niobium arsenide (space group #109) (-0.75% axial strain in the [110] direction) was studied in DFT-HSE06, where its mean atomic volume equals 17.2 Å3/atom. When unstrained NbAs (I41md) is measured, the volume is 17.39 Å³/atom (diffraction).